First-principles data

- cubic cobalt monosilicide in F-43m: GGA-PBE formation energy per atom 0.47 eV per atom [experiment: CoSi (FeSi type, P213): formation enthalpy = -24 kcal/mol]
- 2H β-gallium selenide: PBEsol+D3(BJ) lowest optical-branch frequency at the BZ center (negative for an imaginary mode) 26.50 cm^-1
- tetragonal AlGaIn2Sb4 in P-4m2, +2% uniaxial deformation along [001]: r²SCAN mean transverse normal strain -0.637 %
- tetragonal Bi3Ba4KO in I4/mcm, fixed KBa4Sb3O cell: GGA-PBE calculated lowest direct bandgap 0.872 eV
- Sn2OF2 in C2/m, -2.25% uniaxial strain along [001]: rev-vdW-DF2 E(ε) − E(0) 1.010 meV per atom, σ (uniaxial, tension positive) -0.681 GPa
- rhombohedral In2Sc3N5 in R-3m, +1.5% biaxial strain parallel to (0001): MACE-MPA-0+D3(BJ) (machine-learned potential) lowest optical-branch frequency at the BZ center (negative for an imaginary mode) 75.04 cm^-1
- tetragonal PbGeTi2O6 in P4/mmm, 10 GPa: GGA-PBEsol (remark: doubtful) electron effective mass 0.61 m₀
- orthorhombic NiCoNa3O4 in Cmcm: PBE+U net magnetization 0.22 μB/atom
- ZrSSe, isolated sheet: SevenNet-l3i5+D3(BJ) (machine-learned potential) (remark: without LO-TO splitting) highest optical phonon frequency at Γ 343 cm^-1
- rhombohedral IGZO in R3m, -1.5% uniaxial deformation along [0001]: GGA-PBEsol cell volume per atom 11.7 Å3/atom
- tetragonal manganese chromite in I4_1md, -1.5% biaxial strain parallel to (100): GGA-PBEsol net magnetization 0.00 μB/atom [experiment: unstrained MnCr2O4 (spinel, Fd-3m): saturation moment per atom = 0.166 μB]
- monoclinic GeSi2N4 in P2_1/m, -1% biaxial strain parallel to (001): DFT-LDA distance from Si to its farthest first-shell neighbor 1.730 Å, lattice strain perpendicular to the (001) planes 0.774 %
- NaLiNb2O6 in R3, -0.75% biaxial strain in the (11-20) plane: GGA-PBEsol m_h* (harmonic average over directions) 2.411 m₀, E(ε) − E(0) 1.024 meV per atom, average in-plane stress (σ_xx + σ_yy)/2 (tensile > 0) -1.673 GPa
- anti-ThCr2Si2-type BiEr2O2 in I4/mmm, 4 GPa: MACE-MPA-0 (machine-learned potential) cell volume per atom 19.5 Å3/atom
- orthorhombic HfNb3O8 in Cmmm: MACE-MPA-0 (machine-learned potential) cell volume per atom 12.4 Å3/atom
- HfWN2 in P-6: MS2 (remark: doubtful: it includes the strain energy of another functional's geometry) formation energy per atom -1.12 eV per atom
- monoclinic Cd3Ni4Si3 in Pm, +0.8% biaxial strain parallel to (100): SevenNet-l3i5 (machine-learned potential) E(ε) − E(0) 1.057 meV per atom, average in-plane stress (σ_xx + σ_yy)/2 (tensile > 0) 1.395 GPa
- orthorhombic Ti2CaBaO6 in Amm2: r2SCAN+rVV10 calculated bandgap energy 2.51 eV
- trigonal Mo2Se3Te in P3m1, -3% equibiaxial strain in (0001), other strain components zero: PBE+D3(BJ) (remark: without LO-TO splitting) highest optical phonon frequency at Γ 352 cm^-1
- rock salt titanium carbide in Fm-3m: GGA-PBEsol bulk modulus B_0 267 GPa [experiment: bulk modulus = 242 GPa (NaCl structure, from elastic constants)]
- monoclinic Nb6CP5 in P2/m: GGA-PBE density of states N(E) averaged over approximately E_F ± 0.4 eV 0.567 states/eV per atom
- tetragonal zirconium titanate in I-4m2, +1.2% uniaxial deformation along [110]: PET-OMAD-S (machine-learned potential) cell volume per atom 12.8 Å3/atom
- silicon: GGA-PBEsol cell volume per atom 20.0 Å3/atom [experiment: volume = 20.02 Å³/atom (298 K, diffraction)]
- monoclinic SnGe4Si7 in Cm, +1.5% uniaxial deformation along [010]: mBJ m_h* (harmonic average over directions) 0.201 m₀
- tetragonal AlSc2InN4 in P-4m2: DFT-LDA electron effective mass 0.34 m₀
- PbCd5S2Se4 in Cm, +1.5% uniaxial strain along [010]: r²SCAN distance from Cd to its farthest first-shell neighbor 2.705 Å, mean transverse normal strain -0.492 %
- rhombohedral TiVCN in R3m, uniaxial ε_[0001] = -1.5%, ε_⊥ = 0: DFT-LDA density of states N(E) averaged over approximately E_F ± 0.2 eV 0.400 states/eV per atom, average band velocity magnitude at E_F 4.567 10⁵ m/s, E(ε) − E(0) 3.843 meV per atom, σ (uniaxial, tension positive) -9.156 GPa
- triclinic Fe2ScLuO6 in P1: PBE+U net magnetization 0.00 μB/atom
- L12 NiFe3, -1.2% biaxial strain parallel to (111): GGA-PBE net magnetization 1.44 μB/atom
- trigonal Al2Ga6TeSe7 in P3m1, -1% biaxial strain parallel to (10-10): r2SCAN+D3(BJ) calculated bandgap energy 0.67 eV
- orthorhombic Ni3Ir5Ge4 in Pmm2, 4 GPa: GGA-PBEsol density of states N(E) averaged over approximately E_F ± 0.4 eV 0.568 states/eV per atom
- rhombohedral InBP2 in R3m, 6 GPa: r²SCAN density of states at the Fermi energy 0.177 states/eV per atom, average band velocity magnitude at E_F 4.859 10⁵ m/s